Task: estimate the r2SCAN+rVV10 result for Ru5Rh in C2/m.
Answer: V/N 13.4 Å3/atom

Task: estimate the r2SCAN+D3(BJ) result for orthorhombic HfNAt in Pmmn.
Answer: V/N 24.9 Å3/atom

Q: What does r²SCAN give for rhombohedral Al₃ScTe₆ in R3?
A: The V/N is 28.1 Å3/atom.

Q: What does optPBE-vdW give for rhombohedral InYSe₂ in R-3m?
A: The V/N is 29.3 Å3/atom.

Task: estimate the r²SCAN result for TiMo3Ga2C2 in P3m1.
Answer: V/N 13.2 Å3/atom

Q: What does SevenNet-0 (machine-learned potential) give for Mg4CuO5 in I4/mmm?
A: The V/N is 9.6 Å3/atom.

Q: What does PBEsol give for orthorhombic Nb₃Ti₃Ge₄ in Amm2?
A: The V/N is 15.9 Å3/atom.

Q: What does MACE-MPA-0 (machine-learned potential) give for monoclinic Ca₈Sr₄Ba in C2/m?
A: The V/N is 47.5 Å3/atom.

Task: estimate the r²SCAN result for orthorhombic RuC₂ in Pmmn.
Answer: V/N 9.6 Å3/atom

Q: What does PBEsol give for orthorhombic Y₆AsPSb₄ in Cmmm?
A: The V/N is 26.7 Å3/atom.

Task: estimate the PET-OMat-S (machine-learned potential) result for AgGa2AsSeS in C2221.
Answer: V/N 24.0 Å3/atom

Task: estimate the PBEsol result for La2Y6Ge3Se5 in R-3m.
Answer: V/N 25.1 Å3/atom

Task: estimate the r²SCAN result for tetragonal Bi₂In₄Ba in P4₂/mnm.
Answer: V/N 32.7 Å3/atom

Task: estimate the r²SCAN result for ZrCoCuSi2 in F222.
Answer: V/N 13.8 Å3/atom

Q: What does r²SCAN give for tetragonal Zn₅CuAg₄ in P4/mmm?
A: The V/N is 14.9 Å3/atom.

Q: What does PET-OMAD-S+D3(BJ) (machine-learned potential) give for alpha-Rb2Te in Pnma?
A: The V/N is 40.9 Å3/atom.

Q: What does SevenNet-l3i5 (machine-learned potential) give for tetragonal Pt₄Sr₂GeSb₃ in P-4m2?
A: The V/N is 23.2 Å3/atom.

Task: estimate the MACE-MPA-0 (machine-learned potential) result for tetragonal SnSrBaGeN₄ in I-4.
Answer: V/N 16.7 Å3/atom

Task: estimate the PBEsol result for tetragonal Al₆Ag₂NiCo₃ in I4mm.
Answer: V/N 12.9 Å3/atom

Task: estimate the rVV10 result for rhombohedral Mn₃RhTe₈ in R-3m.
Answer: V/N 27.1 Å3/atom

Task: estimate the r2SCAN+D3(BJ) result for Sn3GeS4Se4 in Pm.
Answer: V/N 23.9 Å3/atom

Q: What does PET-MAD-S 1.6 (machine-learned potential) give for monoclinic Al₃GaY₃N₇ in Cm?
A: The V/N is 13.5 Å3/atom.

Q: What does PBEsol give for α′-Ag3In in Pm-3m?
A: The V/N is 17.7 Å3/atom.
When Ag3In (Pm-3m) is measured, the volume is 17.79 Å³/atom (diffraction).

Q: What does r²SCAN give for Cs2Sr4BiSbO10 in C2/m?
A: The V/N is 17.2 Å3/atom.